First-principles data

crystal  space group  case  theory  remark  result  experiment
orthorhombic zinc metasilicate  Ibam, #72  -0.5% uniaxial strain along [010]  HSE06@PBE  -  computed band gap 5.4 eV  -
CsCl-type ruthenium monosilicide  -  +3% biaxial strain in the (110) plane  PBEsol  -  strain-induced change in total energy 27.56 meV/atom; average in-plane normal stress (+ tensile, − compressive) 11.45 GPa  -
monoclinic BeCd4Zn3Te8  Pm, #6  +1% biaxial strain in the (100) plane  PBE+D3(BJ)  -  average electron effective mass 0.11 m₀  -
orthorhombic barium titanate  Amm2, #38  at 2.5 GPa  GW (G0W0 from PBE)  -  computed minimum vertical band gap 3.736 eV  BaTiO3 (P4mm) at ambient pressure: smallest direct gap 3.05 eV (298 K, optical absorption)
MgCdSeTe  P3m1  -  PBEsol  -  wavenumber of the lowest-lying optical phonon at the Brillouin zone centre (negative if imaginary) 35.08 cm-1  -
zinc-blende mercury selenide  -  +1.2% biaxial strain in the (111) plane  PET-MAD-S 1.6 (machine-learned potential)  without LO-TO splitting  maximum zone-center phonon frequency (no LO-TO splitting) 107 cm-1  unstrained HgSe (F-43m): highest zone-centre phonon 132 cm⁻¹ (far-infrared reflectivity)
RuSe2  Pnnm  -  GW (G0W0 from PBEsol)  -  computed band gap 0.6 eV  RuSe2 (pyrite, Pa-3): optical gap 1.0 eV (polycrystal)
NdLaBr4  -  free-standing 2D crystal  HSEsol  -  computed band gap 0.0 eV  -
trigonal Cd2SeTe  P3m1, #156  -  GW (G0W0 from PBE)  -  computed band gap 0.9 eV  -
monoclinic Ge4OS3  Pm, #6  -1.6% uniaxial strain along [010]  LDA  -  strain-induced change in total energy 1.303 meV/atom; σ (uniaxial, tension positive) -1.449 GPa  -
tetragonal Na2CaNI  P4/mmm, #123  -1.5% uniaxial strain along [100]  PBE0+D4  doubtful: it includes the strain energy of another functional's geometry  strain-induced change in total energy -1.475 meV/atom  -
trigonal Ga2Al2N3As  P3m1, #156  -1% uniaxial strain along [11-20]  r2SCAN+rVV10  -  average DOS within approximately ±0.2 eV of the Fermi level 0.134 states/eV per atom  -